Task: estimate the SevenNet-l3i5+D3(BJ) (machine-learned potential) result for ordered Sn1.5Ge1.5N4 [#6] (remark: without LO-TO splitting).
Answer: ω_max(Γ) 836 cm⁻¹

Task: estimate the AM05 result for B1 sodium bromide (-3.6% equibiaxial strain in (001), other strain components zero) (remark: without LO-TO splitting).
Answer: ω_max(Γ) 165 cm⁻¹
Measurements on NaBr (Fm-3m) find a highest zone-centre phonon of 135 cm⁻¹ (film, far-infrared transmission).

Q: What does MACE-MPA-0 (machine-learned potential) give for Co4Ge2NiO8Pd [#12] (remark: without LO-TO splitting)?
A: The ω_max(Γ) is 690 cm⁻¹.

Task: estimate the PET-OMat-S+D3(BJ) (machine-learned potential) result for Mg2PI [R3m] (remark: without LO-TO splitting).
Answer: ω_max(Γ) 417 cm⁻¹